Calculated properties

| Crystal | Space group | System | experimental value | Theory | Remark | Highest optical phonon frequency at Γ [cm^-1] |
|---|---|---|---|---|---|---|
| Al3AsSb2 | I-4m2 | - | - | PET-OMAD-S+D3(BJ) (machine-learned potential) | without LO-TO splitting | 355 |
| BaSrNBr | R3m | - | - | vdW-DF2 | without LO-TO splitting | 350 |
| antiperovskite Ba3SnO | - | - | - | HSE06 | without LO-TO splitting | 165 |
| Sr2Al2O5 | C2/m | - | - | r2SCAN | without LO-TO splitting | 755 |
| Pb3CdSSe3 | Cm | - | - | r2SCAN | without LO-TO splitting | 197 |
| BaCaNb2O6 | Fm-3m | at 7.5 GPa | - | SOGGA | without LO-TO splitting | 819 |
| MgScCu2 | Fm-3m | -1% biaxial strain in the (111) plane | - | SevenNet-l3i5 (machine-learned potential) | without LO-TO splitting | 258 |
| chalcopyrite magnesium silicon nitride | I-42d | at 10 GPa | MgSiN2 (wurtzite-derived orthorhombic, Pna21) at ambient pressure: highest zone-centre phonon 1026 cm⁻¹ (powder, Raman) | PET-MAD-S 1.6+D3(BJ) (machine-learned potential) | without LO-TO splitting | 938 |
| Ti4CO | P2/m | - | - | MACE-MPA-0 (machine-learned potential) | without LO-TO splitting | 551 |
| PdAu4Sn | C2/m | +1.5% biaxial strain in the (010) plane | - | HSE06 | without LO-TO splitting | 138 |
| LaAgOSe | P4/nmm | +1% uniaxial strain along [001] | - | PBEsol | without LO-TO splitting | 429 |
| CuAgZnGeS4 | I-4 | +2.25% shear strain between [110] and [001] | - | PBEsol | without LO-TO splitting | 362 |